With r2SCAN, we obtain for rhombohedral B2 K2 O6 Ti1 [R-3m] a ΔHf of -2.72 eV atom⁻¹.

Calculations on C14H10N2OS [Pc] with r2SCAN+rVV10 yield a ΔHf of -0.04 eV atom⁻¹.

Calculations on tetragonal Ca2 Cu1 Pt3 Si4 [P-4m2] with r2SCAN yield a ΔHf of -0.88 eV atom⁻¹.

Calculations on tetragonal Au4 Ca1 Zn2 [I4/mmm] with r2SCAN yield a ΔHf of -0.50 eV atom⁻¹.

Calculations on triclinic C12H20AuN3Se [P-1] with r2SCAN+rVV10 yield a ΔHf of -0.07 eV atom⁻¹.

Calculations on orthorhombic B4 H16 Li1 Mg1 Rb1 [Aea2] with r2SCAN yield a ΔHf of -0.34 eV atom⁻¹.

Calculations on cubic Cr1 Ru1 Si1 V1 [F-43m] with r2SCAN yield a ΔHf of -0.47 eV atom⁻¹.

With r2SCAN+rVV10, we obtain for CuScTe2 [P-421m] a ΔHf of -0.87 eV atom⁻¹.

Calculations on cubic Ga1 Ge1 Mo6 [Pm-3] with r2SCAN yield a ΔHf of -0.18 eV atom⁻¹.

Calculations on ZnGa6Sn2 [C2/m] with r2SCAN yield a ΔHf of 0.14 eV atom⁻¹.

Calculations on hexagonal C18 Sr1 [P-62m] with r2SCAN+rVV10 yield a ΔHf of -0.03 eV atom⁻¹.

With r2SCAN, we obtain for monoclinic bismuth orthovanadate [C2/c] a ΔHf of -2.04 eV atom⁻¹.

Calculations on monoclinic K2 Li1 Te2 [C2/m] with r2SCAN+rVV10 yield a ΔHf of -1.10 eV atom⁻¹.

Calculations on monoclinic Np1 Pa1 Se4 Tl2 [P2/m] with r2SCAN+rVV10 yield a ΔHf of -1.24 eV atom⁻¹.

Calculations on monoclinic As1 Br6 Cu1 Tl1 [C2] with r2SCAN+rVV10 yield a ΔHf of -0.51 eV atom⁻¹.

With r2SCAN+rVV10, we obtain for urea (carbamide) a ΔHf of -0.57 eV atom⁻¹. In experiments on it, the formation enthalpy is -333.4 kJ/mol (298.15 K, oxygen-bomb combustion calorimetry).

With r2SCAN, we obtain for trigonal Al2 Ta1 Ti3 [P-3m1] a ΔHf of -0.34 eV atom⁻¹.

Calculations on Gd2W2O7 [I41/a] with r2SCAN+U yield a ΔHf of -2.89 eV atom⁻¹.

With r2SCAN, we obtain for tetragonal Hf1 N1 Ta1 Zr2 [P4/mmm] a ΔHf of -0.74 eV atom⁻¹.

Calculations on trigonal Au2 Cs3 H6 Rb1 [P-3m1] with r2SCAN+rVV10 yield a ΔHf of -0.26 eV atom⁻¹.

With r2SCAN, we obtain for orthorhombic Ag2 Al10 La1 [Fmmm] a ΔHf of -0.14 eV atom⁻¹.

Calculations on tetragonal Rh2 Si2 U1 [I4/mmm] with r2SCAN yield a ΔHf of -0.98 eV atom⁻¹.

Calculations on orthorhombic Al5 Ce1 Pt3 [Pnma] with r2SCAN yield a ΔHf of -1.10 eV atom⁻¹.

Calculations on tetragonal Ag1 F6 Hg1 In1 [P42nm] with r2SCAN yield a ΔHf of -2.02 eV atom⁻¹.